Calculated properties

Within N12, Ga5 P4 Sb1 (Cm, no. 8) is found to have a V/N of 21.3 Å³ per atom. Au1 Zn1 Zr1 (P6_3/mmc, no. 194) was studied in HSEsol, where its V/N equals 17.1 Å³ per atom. As measured, Mg2Y (P63/mmc) has a volume of 25.65 Å³/atom (diffraction). Within OFR2, Mg2Y (I4/mmm) is found to have a V/N of 25.2 Å³ per atom. Within MACE-MPA-0 (machine-learned potential), Ag1 As2 In3 S2 (P-4m2, no. 115) (at 4.5 GPa) is found to have a V/N of 25.7 Å³ per atom. In1 La1 Y1 Zn1 (F-43m, no. 216) was studied in MS2, where its V/N equals 26.3 Å³ per atom. Within PET-OMat-S (machine-learned potential), C1 Mo1 N1 Nb1 (P2_1/m, no. 11) is found to have a V/N of 10.9 Å³ per atom. Pb3 Se4 Sn1 (R-3m, no. 166) was studied in r2SCAN, where its V/N equals 28.9 Å³ per atom. Within PET-MAD-S 1.6 (machine-learned potential), In3 P1 Se4 Zn1 (P1, no. 1) is found to have a V/N of 27.1 Å³ per atom. Experimentally, unstrained TiPt3 (Pm-3m) has a volume of 14.80 Å³/atom (diffraction). Within optB86b-vdW, Cu3Au-type TiPt3 (+2% uniaxial strain along [111]) is found to have a V/N of 15.3 Å³ per atom. Within SCAN+rVV10, Ba1 Ge4 P4 Sr1 (P2/m, no. 10) is found to have a V/N of 22.6 Å³ per atom. Mo2CuAl9 (P312) was studied in r2SCAN, where its V/N equals 14.9 Å³ per atom. Al1 Nb1 O4 (Cmmm, no. 65) was studied in r2SCAN+D3(BJ), where its V/N equals 10.2 Å³ per atom. Within PBEsol, Ir1 K1 Se2 (R3m, no. 160) is found to have a V/N of 22.6 Å³ per atom. Au3 Ca6 Pd2 Sb1 (Immm, no. 71) was studied in MACE-MPA-0 (machine-learned potential), where its V/N equals 24.3 Å³ per atom. In the lab, unstrained Ba1 O2 Zn1 (P3121) shows a volume of 17.00 Å³/atom (diffraction). Ba1 O2 Zn1 (Cmcm, no. 63) (-1.5% biaxial strain in the (001) plane) was studied in rigid-ion Morse (force field), where its V/N equals 15.2 Å³ per atom. Within PBEsol, Al4 Sr1 (I4/mmm, no. 139) is found to have a V/N of 21.4 Å³ per atom. Within r2SCAN, As1 In4 N1 P1 Sb1 (Cm, no. 8) (+0.75% uniaxial strain along [010]) is found to have a V/N of 25.4 Å³ per atom. Nb1 Ni2 Ti1 Zn2 (P-3m1, no. 164) (-1% uniaxial strain along [1-100]) was studied in r2SCAN+rVV10, where its V/N equals 13.2 Å³ per atom. In1 La1 N3 Sc1 (Imm2, no. 44) was studied in HSE06, where its V/N equals 15.0 Å³ per atom. Within SevenNet-l3i5 (machine-learned potential), AgCuSi (F-43m) is found to have a V/N of 16.7 Å³ per atom. LaNi4Ge (Cmmm) was studied in r2SCAN, where its V/N equals 14.5 Å³ per atom. Ge1 Si3 (P2/m, no. 10) (-0.5% biaxial strain in the (010) plane) was studied in Tersoff (force field), where its V/N equals 20.5 Å³ per atom. S1 Sc2 Te2 (C2/c, no. 15) was studied in PBEsol, where its V/N equals 25.1 Å³ per atom. Mo1 Se3 Te1 V1 (P3m1, no. 156) was studied in rVV10, where its V/N equals 22.4 Å³ per atom. Within PET-MAD-S 1.6 (machine-learned potential), C1 Mg1 N2 (R-3m, no. 166) (+3% uniaxial strain along [0001]) is found to have a V/N of 11.0 Å³ per atom. O4 Ru1 (I-42m, no. 121) (at 6 GPa) was studied in r2SCAN+rVV10, where its V/N equals 12.1 Å³ per atom. CaScPt2Zn (I-4m2) was studied in r2SCAN+SOC, where its V/N equals 20.1 Å³ per atom. Hf2CS MAX phase was studied in r2SCAN, where its V/N equals 14.9 Å³ per atom. Within r2SCAN+SOC, Ba1 La1 P2 Pd2 (P-3m1, no. 164) (at 1.5 GPa) is found to have a V/N of 22.4 Å³ per atom. Ca5 Se6 Sr1 (C2/m, no. 12) was studied in HSE06, where its V/N equals 27.0 Å³ per atom. Within r2SCAN, Cu1 Ga1 Sr1 Zn2 (Imm2, no. 44) is found to have a V/N of 19.4 Å³ per atom. As1 Bi2 Ga4 Sb1 (I-4, no. 82) was studied in PBEsol, where its V/N equals 28.4 Å³ per atom.